First-principles data

- NaNi2AlO6 [Pnma], (100) surface, no spin: r²SCAN+U+rVV10 surface energy γ 1.26 J m⁻²
- MnZn15Ge16As24P8 [P1]: r²SCAN formation energy from the elements -0.24 eV/atom
- SnGeO2F4 [P21/c]: r²SCAN+rVV10 calculated VBM–CBM gap 2.82 eV
- SrNdON [P4/nmm]: r²SCAN density 6.31 g cm⁻³, E_compound − E_competing phases 72 meV per atom
- Na6CrO4(O2)2 [P2_1/m]: r²SCAN shear modulus 15 GPa, Young's modulus E 38 GPa
- Cu(HSO4)2 (copper(II) bisulfate) [P-1], (0 1 -1) surface plane: r²SCAN+U+rVV10 surface energy γ 0.20 J m⁻²
- beta-vanadia: r²SCAN+U+rVV10 pressure coefficient of the mean refractive index 28.24 10⁻³ per GPa, stress-optical constant C_max 16.04 per TPa, maximum M_2 (longitudinal acoustic mode) 64.05 10⁻¹⁵ s³/kg, Brillouin figure (n⁷p²/ρv)_max 1078.9 10⁻⁹ m² s/kg
- CaCo3As8O16 [P2]: r²SCAN+U maximum local magnetic moment 2.61 μ_B, saturation magnetisation μ_0M_s 0.08 T, magnetic energy difference ΔE = E_other − E_FM (lowest-energy other order) -3 meV per magnetic atom
- VMn8Si2B9 [Cmcm], element: Si: r²SCAN surface energy of the most stable facet and termination 1.87 J m⁻², work function Φ for the most stable facet and termination 4.97 eV, top-view Si coverage of the most stable facet 88 %
- sodium palladium carbide Na2PdC2 [P-3m1]: HSE calculated VBM–CBM gap 1.46 eV [observed: smallest direct gap 2.09 eV (powder, diffuse reflectance)]
- Sr7Mn16GeF48 [P31m]: HSE calculated VBM–CBM gap 4.66 eV
- lithium bismuth sulfide Li7BiS2 [Pnma]: r²SCAN+rVV10 shear modulus 30 GPa, Young's modulus E 70 GPa
- Cu2AsO4 [I41/amd]: r²SCAN incompressibility 83 GPa
- barium magnesium zinc telluride BaMg16Zn15Te32 [F222]: HSEsol formation energy from the elements -0.81 eV/atom
- Na2O2 (disodium peroxide) [I4_1/acd], (1 1 1) surface plane: r²SCAN surface energy γ 0.54 J m⁻²
- spinel cadmium thioindate(1 0 0) slab: r²SCAN+rVV10 surface energy γ 0.68 J m⁻²
- indium selenide InSe2 [C2/m]: r²SCAN+rVV10 incompressibility 34 GPa
- aluminum iridium vanadium oxide AlIrV2O8 [Cmm2]: r²SCAN+U formation energy from the elements -2.20 eV/atom
- Ba4Lu3HO7I2 [P21]: r²SCAN magnetic moment per atom 0.00 Bohr magnetons per atom
- intermetallic PdAuTl3 [P3m1]: r²SCAN+rVV10 magnetic moment per atom 0.00 Bohr magnetons per atom
- CaW4Ru45Os6 [P-6m2]: r²SCAN incompressibility 326 GPa
- Ti9GeS16 [P-3m1]: r²SCAN density 3.38 g cm⁻³, E_compound − E_competing phases 26 meV per atom, cohesive energy (E_coh) 5.06 eV/atom, density of states at the Fermi energy 0.49 per eV per atom
- lithium nickel oxide Li2NiO3 [C2/m]: r²SCAN+U shear modulus 92 GPa, Young's modulus E 224 GPa
- aluminum silicide Al5Si [Cmmm]: r²SCAN magnetic moment per atom 0.00 Bohr magnetons per atom